{"compound": "Ti4CrFe2Ni", "space_group": "R3m", "system": "(11-20) surface, 8.5 Å film", "method": "DFT-PBE", "remark": "doubtful", "work function [eV]": 4.38}
{"compound": "bcc vanadium metal", "system": "substitutional Mn atom, 1 in 32", "method": "SCAN", "remark": "doubtful: it includes the strain energy of another functional's geometry", "substitution energy [eV]": -0.44}
{"compound": "monoclinic yttrium orthoniobate", "method": "DFT-PBEsol", "length of lattice vector a [Å]": 6.996, "lattice constant b [Å]": 10.91, "length of lattice vector c [Å]": 5.057, "D_calc [g/cc]": 5.630, "mean nearest-neighbor separation [Å]": 1.952, "lattice parameter β (conventional cell) [deg]": 131.3, "experiment": "a = 7.645, b = 10.999, c = 5.317 Å (structure refinement by Weitzel & Schröcke, on the paper's own axes), density 5.52 g/cm³"}
{"compound": "W3MoS6Se2", "space_group": "#6", "system": "P-for-S substitution (site 5 of 6), 1 in 12", "method": "PET-OMat-S+D3(BJ) (machine-learned potential)", "substitution energy [eV]": 1.43}
{"compound": "Si3Ge2Sn", "space_group": "#44", "method": "PET-MAD-S 1.6 (machine-learned potential)", "lowest optical phonon frequency at Γ (imaginary shown as negative) [cm⁻¹]": 75.89}
{"compound": "alpha-quartz germanium(IV) oxide", "system": "(0001) slab, 7.6 Å film", "method": "DFT (LDA)", "remark": "doubtful: it includes the strain energy of another functional's geometry", "surface energy [J m-2]": 0.91}
{"compound": "neodymium manganese germanide NdMn6Ge6", "space_group": "#191", "method": "DFT-PBE", "mean density of states in a window of roughly ±0.4 eV centred on EF [states/eV per atom]": 0.893, "degree of spin polarisation around EF [%]": 37.55, "largest atomic spin magnetic moment [μB]": 2.785}
{"compound": "M'-type yttrium orthotantalate", "system": "N-for-O substitution (3-fold site), 12.5% N", "method": "DFT (LDA)", "calculated widest DOS gap near the Fermi level EF [eV]": 2.575, "calculated energy gap between occupied and unoccupied states [eV]": 0.253, "experiment": "YTaO4 (P2/c): optical gap 5.1 eV (at an unstated temperature, from absorption and luminescence, on a powder)"}
{"compound": "magnesium zinc selenide Mg3ZnSe4", "space_group": "#215", "method": "DFT-PBEsol", "formation enthalpy [eV atom⁻¹]": -1.07}
{"compound": "MgZnSi2N4", "space_group": "#7", "method": "PBE+D2", "remark": "doubtful: it includes the strain energy of another functional's geometry", "formation enthalpy [eV atom⁻¹]": -1.10}
{"compound": "sodium gadolinium oxide NaGdO2", "space_group": "#141", "system": "(001) slab, 8.0 Å film", "method": "DFT-PBE", "ionization potential [eV]": 3.97}
{"compound": "ScAlO3", "space_group": "Cm", "method": "DFT-PBEsol", "V/N [Å^3/atom]": 10.4, "experiment": "ScAlO3 (Pnma): volume 9.30 Å³/atom (diffraction)"}